Computed values

| compound | symmetry | case | theory | result | experimental value |
|---|---|---|---|---|---|
| NaSr2TlCl6 | R3 | - | PET-OMAD-S (machine-learned potential) | Voigt–Reuss–Hill shear modulus 6.63 GPa; Young's modulus (Voigt–Reuss–Hill average) 18.12 GPa; C11 32.89 GPa; C12 20.94 GPa; C13 18.96 GPa; C33 25.10 GPa | - |
| AgCu3Ta6 | Amm2 | - | r2SCAN meta-GGA | DOS within ~0.2 eV of EF 0.557 states/eV per atom | - |
| Mg2TaN3 | C2/m | - | r2SCAN+D3(BJ)-ATM | conduction-band effective mass 0.41 m_0 | - |
| BaLa | P-6m2 | - | BLYP | ρ0λ along c 14.38 10⁻¹⁶ Ω m² | - |
| B1-MoN | Fm-3m | - | PBEsol+SOC | calculated Eg 0.00 eV | band gap = 0 eV (B1, a metal, no gap) |
| GeHf2O8Zr | I-4 | - | r2SCAN meta-GGA | wavenumber of the lowest-lying optical phonon at the Brillouin zone centre (negative if imaginary) 108.7 cm⁻¹ | - |
| indium oxide | Pbcn | under biaxial strain of +3% in the (010) plane | PET-OMat-S (machine-learned potential) | mean atomic volume 13.3 A^3/atom | unstrained In2O3 (R-3c): volume = 12.61 Å³/atom (diffraction) |
| WCl6 | R-3 | - | HSE06+D3 | wavenumber of the lowest-lying optical phonon at the Brillouin zone centre (negative if imaginary) 51.16 cm⁻¹ | - |
| K2AgF3 | Immm | - | WC | calculated minimum direct band gap 2.165 eV | - |
| V5Pd | Cmmm | -1.5% uniaxial strain along [001] | r2SCAN meta-GGA | lattice parameter along the a axis 4.396 angstrom; unit-cell parameter b 12.34 angstrom; c 2.955 angstrom; ρ 7.482 g/cm3; mean nearest-neighbor separation 2.492 angstrom; minimum distance from V to its nearest neighbors 2.451 angstrom | - |
| NiPt | P4/mmm | fixed RuPt cell | DFT-LDA | wavenumber of the lowest-lying optical phonon at the Brillouin zone centre (negative if imaginary) 130.1 cm⁻¹ | - |
| AlBiCa2O6 | I4/m | - | r2SCAN+D3(BJ) | conduction-band effective mass 0.42 m_0 | - |